TbRhIn5 (P4/mmm): calculated and measured properties

Volume: expt.: 22.48 Å³/atom (293 K, diffraction) | calculated: PBE 23.47 Å³/atom; r2SCAN 22.77 Å³/atom